Simulation summary

Li3PO4 (space group Pnma) | r2SCAN | K0 76 GPa
InTaO4 (space group Cmmm) | r²SCAN shifted to the HSE06 gap | index of refraction along a at a wavelength of 589 nm 2.16 | refractive index for 589 nm light polarised parallel to the b-axis 1.98 | refractive index for 589 nm light polarised parallel to the c-axis 2.19
Sc-Mg-Zr-Cu compound ScMgZrCu (space group P4mm) | r2SCAN | magnetisation μ0M 0.049 T | spin polarisation at the Fermi level -28 %
PbMgPuO6 (lead magnesium plutonium oxide) (space group P-31c) | r2SCAN | 5f orbital population per Pu atom (occupied states) 4.8 | occupied Pu 5f band centre relative to EF -2.71 eV | 2p orbital population per O atom (occupied states) 4.7 | occupied O 2p band centre relative to EF -3.30 eV
La2AtBr5 (space group Pm) | r²SCAN+rVV10 | E above hull 14 meV/atom | ρ 5.63 g/cm^3 | spin-orbit-corrected formation energy per atom -2.125 eV atom⁻¹
Pd6AlTe (palladium aluminum telluride) (space group P4/mmm) | r2SCAN | mean interband ε″ (800–2500 nm) 39
Ba2MgZn (space group P4/mmm) | r2SCAN | electronic DOS at the Fermi energy 0.72 per eV per atom
C7H5AlCl2O2 (space group P-1) | r²SCAN+rVV10 | cell volume per atom 12.9 Å³ per atom; vs experiment: volume = 13.42 Å³/atom (100 K, diffraction)
C18H10N2O2S2 (space group Cc) | r²SCAN + spin-orbit coupling | valence-band spin-splitting energy 0.00 meV | conduction-electron spin splitting 0.00 meV
Y2HfRh3 (space group P-3m1) | r2SCAN | interband ε2 at 3 eV 8.9 | interband ε2 at 5 eV 9.7
Ag10Si3S11 (space group P-1) | r2SCAN | cell volume per atom 20.5 Å³ per atom
Cs3RbAg2F9 (space group P-3m1) | r2SCAN | in-plane (ab) hole effective mass 3.8 m₀ | c-axis hole mass mh,c 4.7 m₀
CaMg2Pd2Ge2 (space group R-3m) | r2SCAN | electric field gradient Vzz at Ca -0.33 ×10²¹ V/m² | asymmetry parameter of the electric field gradient at Ca 0.00 | magnitude of CQ(Ca) 0.330 MHz | highest pure quadrupole resonance frequency of calcium 0.071 MHz | electric field gradient Vzz at Mg 0.75 ×10²¹ V/m² | asymmetry parameter of the electric field gradient at Mg 0.00
Cs-Na-In-Bi compound Cs2NaInBi2 (space group Ibam) | r²SCAN+rVV10 | average Bader charge of Cs 0.67 e | average Bader charge of Na 0.79 e | average Bader charge of In 0.31 e | average Bader charge of Bi -1.22 e
Cr2Se3 (space group R-3m) | r²SCAN+rVV10 | ΔEf -0.77 eV atom⁻¹; vs experiment: Cr2Se3 (γ): formation enthalpy = -246.7 kJ/mol (298.15 K, from Gibbs energy at 453 K and calorimetric entropies, electrochemical cell)
C18H18N4O8S2Zn (space group P-1) | r²SCAN+rVV10 | Pugh ratio (K/G) 2.42 | longitudinal elastic wave velocity (vl) 4.64 km s⁻¹ | S-wave velocity VS 2.40 km s⁻¹ | mean acoustic wave velocity 2.68 km s⁻¹ | Debye characteristic temperature 378 K | minimum phonon thermal conductivity 1.2 W/m·K
TiNiRhGe (titanium nickel rhodium germanide) (space group I-4m2) | r2SCAN | Ni–Ge nearest-neighbor distance 2.63 Å | Ti–Ni nearest-neighbor distance 2.63 Å | Ti–Rh nearest-neighbor distance 2.63 Å
PdCuAg2 (space group F-43m) | r2SCAN | 4d orbital population per Pd atom (occupied states) 9.6 | occupied Pd 4d band centre relative to EF -2.43 eV | 3d orbital population per Cu atom (occupied states) 9.8 | occupied Cu 3d band centre relative to EF -2.19 eV | 4d orbital population per Ag atom (occupied states) 9.9 | occupied Ag 4d band centre relative to EF -4.80 eV
CoCu2SeO6 (space group C2/c) | r²SCAN+U | mean Bader basin volume V_Bader of Cu 10.3 Å3 | mean Bader basin volume V_Bader of Co 8.7 Å3 | mean Bader basin volume V_Bader of Se 6.7 Å3 | mean Bader basin volume V_Bader of O 11.4 Å3
Ca-Pd-Sn compound Ca3PdSn3 (space group C2/m) | r2SCAN | density of states at the Fermi level with spin-orbit coupling 0.29 per eV per atom
C9H12O4 (space group P1) | r²SCAN+rVV10 | cell volume per atom 8.4 Å³ per atom
Cu6MnCm4S10 (space group P-1) | r2SCAN | 3d orbital population per Cu atom (occupied states) 9.7 | barycentre of the filled part of the Cu 3d band referenced to the valence band edge Ev -2.14 eV | 3d orbital population per Mn atom (occupied states) 5.3 | barycentre of the filled part of the Mn 3d band referenced to the valence band edge Ev -3.08 eV | number of electrons in occupied 6d states per curium atom 2.0 | number of electrons in occupied 5f states per curium atom 7.2
La-Cu compound LaCu (space group Cmcm) | r2SCAN | resistivity–mean free path product along the worst axis 22.3 ×10⁻¹⁶ Ω m² | current spin polarization 1 %
W-Mn-Co compound WMnCo2 (space group P4/mmm) | r2SCAN | electric field gradient Vzz at Co 0.64 ×10²¹ V/m² | asymmetry parameter of the electric field gradient at Co 0.12 | magnitude of CQ(Co) 6.51 MHz | highest pure quadrupole resonance frequency of cobalt 1.39 MHz
Mn-Ni-Al compound MnNi6Al5 (space group Cmmm) | r2SCAN | max. atomic-sphere spin moment ms 3.68 μ_B
Na2PmAcTe4 (sodium promethium actinium telluride) (space group P2/m) | r²SCAN+rVV10 | me* at 3° from the (100) plane normal 0.64 m₀ | electron mass transverse to that direction 0.45 m₀
Sr4Bi2S (space group Cmce) | r²SCAN+rVV10 | magnitude of CQ(S) 6.11 MHz | highest pure quadrupole resonance frequency of sulfur 3.16 MHz
Hf2WZn (space group P4/mmm) | r2SCAN | mean Bader basin volume V_Bader of Hf 15.2 Å3 | mean Bader basin volume V_Bader of W 23.4 Å3 | mean Bader basin volume V_Bader of Zn 19.4 Å3
Ba2Gd2O5 (barium gadolinium oxide) (space group P4mm), recoil-free γ-ray resonance absorption by gadolinium-155 | r2SCAN | average isomer shift relative to the SmPd3 source 0.39 mm/s
Mo-Pd-Pt compound MoPd2Pt3 (space group Cmmm) | r2SCAN | average Bader charge of Mo 1.25 e | average Bader charge of Pd -0.05 e | average Bader charge of Pt -0.38 e
monoclinic FeAsO4 | r²SCAN+U | max. atomic-sphere spin moment ms 3.90 μ_B | altermagnetic stabilisation energy, min E_other − min EAM -11 meV per magnetic atom; vs experiment: ordered moment = 4.01 μB (for Fe, 4.2 K, time-of-flight neutron powder diffraction)
KIn5Br6 (potassium indium bromide) (space group C2/m) | r²SCAN+rVV10 shifted to the HSE06 gap | calculated absorption onset energy minus bandgap 0.04 eV | threshold energy for direct absorption of 10 per micrometer 2.87 eV | coefficient of direct absorption for 589 nm light 0.00 per μm | ideal solar cell efficiency for a 0.5 μm thick absorber with direct absorption only 18.2 %